Calculations on tetragonal cesium gallium fluoride (CsGaF4) [I-4m2, tetragonal] with GGA-PBEsol yield an energy of formation of -2.69 eV per atom.
With GGA-PBE, we obtain for HfVO4 [P21] (no spin) (remark: doubtful) an energy relative to the ferromagnetic start of 228.1 meV per V atom.
Calculations on Ag [Fm-3m] with revPBE+D3(BJ) yield an elastic constant C44 of 60.83 GPa. Experimentally, it has a C44 of 46.4 GPa (single crystal, 300 K, ultrasonic pulse-echo).
Calculations on trigonal ScGe2SbSe5 [P3m1, trigonal] (uniaxially strained by -3% along [1-100]) with rev-vdW-DF2 yield an energy relative to the unstrained cell of 5.454 meV/atom and a uniaxial stress, positive in tension of -2.372 GPa.
Calculations on orthorhombic ordered SrZr0.5Hf0.5O3 [Amm2, orthorhombic] with GGA-PBEsol yield a calculated smallest direct gap of 3.809 eV.
Calculations on RhCo4 [R-3m] (+1% uniaxial strain along [0001]) with GGA-PBEsol yield a volume of 11.3 Å³ per atom.
With GGA-PBEsol, we obtain for hexagonal chromium silicide (CrSi) [P63/mmc, hexagonal] (non-spin-polarized) a density of states within about 0.4 eV of the Fermi level of 1.149 states/eV per atom.
With DFT-LDA, we obtain for rhombohedral In2NSb [R3m, rhombohedral] a volume of 23.1 Å³ per atom.